Computed values

Q: What does PET-OMat-S (machine-learned potential) give for ordered Sc₀.₅Al₀.₅N (No. 25)?
A: The mean atomic volume is 10.1 Å³/atom.

Q: What does DFT (PBEsol) give for AuAg2 (C2/m) (-2.25% biaxial strain in the (001) plane)?
A: The mean atomic volume is 16.5 Å³/atom.

Q: What does TASK give for KCsO (No. 129) (remark: doubtful)?
A: The hole eff. mass (directional harmonic avg.) is 7.346 m₀.

Q: What does hybrid DFT (HSE06) give for ZnCuP (No. 189)?
A: The density of states N(E) averaged over approximately E_F ± 0.2 eV is 0.197 states/eV per atom.

Q: What does r2SCAN+rVV10 give for CoNi₂Al₃ (No. 164)?
A: The calculated bandgap is 0.00 eV.

Q: What does DFT (PBEsol) give for ordered Rb₀.₅Na₀.₅MgBi (No. 99) (remark: doubtful: the gap is so narrow that the bands may be inverted)?
A: The CBM effective mass is 0.04 m₀.

Q: What does DFT (r2SCAN) give for Li₃SbS₄ (lithium thioantimonate) (No. 215) (+1% biaxial strain parallel to (001), zero out-of-plane strain) (remark: without LO-TO splitting)?
A: The maximum zone-center phonon frequency (no LO-TO splitting) is 386 cm^-1.

Q: What does MACE-MPA-0 (machine-learned potential) give for CoPt4Ni (P4/mmm) (+1.5% uniaxial strain along [100])?
A: The mean atomic volume is 14.3 Å³/atom.

Q: What does MACE-MPA-0 (machine-learned potential) give for NaICl₂ (No. 15) (+1% (001) biaxial strain)?
A: The lowest zone-center optical phonon frequency (negative if imaginary) is 33.80 cm^-1.

Q: What does hybrid DFT (HSE06) give for ordered Sr₃Si₀.₅Ge₀.₅O (No. 44) (at p = 2 GPa) (remark: without LO-TO splitting)?
A: The maximum zone-center phonon frequency (no LO-TO splitting) is 367 cm^-1.

Q: What does r2SCAN+D3(BJ) give for ordered NaGaS₁.₅Se₀.₅ (No. 156) (at p = 3 GPa) (remark: without LO-TO splitting)?
A: The maximum zone-center phonon frequency (no LO-TO splitting) is 360 cm^-1.

Q: What does DFT (r2SCAN) give for Na₂SICl₃Br₂ (No. 42)?
A: The mean atomic volume is 30.2 Å³/atom.

Task: estimate the GW (G0W0 from PBE) result for antiperovskite Ca₃NSb.
Answer: calculated minimum direct band gap 0.975 eV

Q: What does DFT (r2SCAN) give for InNiSb (No. 216)?
A: The mean atomic volume is 20.0 Å³/atom.

Q: What does r2SCAN+D3(BJ) give for Ba₂CdH₆ (No. 225)?
A: The mean atomic volume is 14.8 Å³/atom.

Task: estimate the DFT (PBEsol) result for Rb3AsO4 (P63).
Answer: calculated bandgap 2.70 eV

Task: estimate the hybrid DFT (HSE06) result for V₆Sn₂O (No. 164) (using the Ti₆Sn₂O cell parameters).
Answer: density of states N(E) averaged over approximately E_F ± 0.2 eV 0.462 states/eV per atom

Q: What does DFT (LDA) give for Ca2Al2Se5 (P-3m1) (remark: without LO-TO splitting)?
A: The maximum zone-center phonon frequency (no LO-TO splitting) is 474 cm^-1.

Q: What does DFT (r2SCAN) give for monoclinic V6C5 (C2/m) (remark: without LO-TO splitting)?
A: The maximum zone-center phonon frequency (no LO-TO splitting) is 814 cm^-1.

Task: estimate the hybrid DFT (HSE06) result for ordered Mg₀.₇₅Zn₀.₂₅O (No. 25) (+3% (001) biaxial strain).
Answer: calculated minimum direct band gap 4.330 eV

Task: estimate the GW (G0W0 from HSE06) result for tetradymite (Bi₂Te₂S).
Answer: calculated minimum direct band gap 0.813 eV
Experimentally, Bi2Te2S (R-3m) has a band gap of 0.22 eV (polycrystal, from the Seebeck coefficient against temperature).

Q: What does DFT (r2SCAN) give for FeInF₆ (No. 148) (remark: not the ground state; doubtful: two programs disagree under PBEsol)?
A: The a is 5.189 angstrom and the average distance from the In site to its 6 nearest neighbors is 2.079 angstrom.

Task: estimate the DFT (PBEsol) result for SrCuSeF (P4/nmm) (+2% uniaxial strain along [110]).
Answer: lowest zone-center optical phonon frequency (negative if imaginary) 39.66 cm^-1

Task: estimate the optB88-vdW result for Ba₃In₂O₆ (No. 139) (uniaxial strain ε = +2% along [110]).
Answer: calculated bandgap 0.81 eV
When unstrained Ba3In2O6 (tetragonal, I4/mmm) is measured, the band gap is 2.8 eV (powder).